SevenNet-0 (machine-learned potential) gives Cd2CuGeO4 (space group Cm) (remark: without LO-TO splitting) a highest-frequency Γ mode without LO–TO splitting of 629 cm⁻¹.

vdW-DF predicts that lead scandium tantalum oxide (space group Amm2) has a computed E_gap of 3.04 eV.

DFT (PBE) predicts that rock-salt NaBr (space group Fm-3m) (remark: without LO-TO splitting) has a highest-frequency Γ mode without LO–TO splitting of 120 cm⁻¹. Experimentally, NaBr (Fm-3m) has a highest zone-centre phonon of 135 cm⁻¹ (film, far-infrared transmission).

optB88-vdW gives Ca3LaGe8 (space group P-4m2) a computed E_gap of 0.00 eV.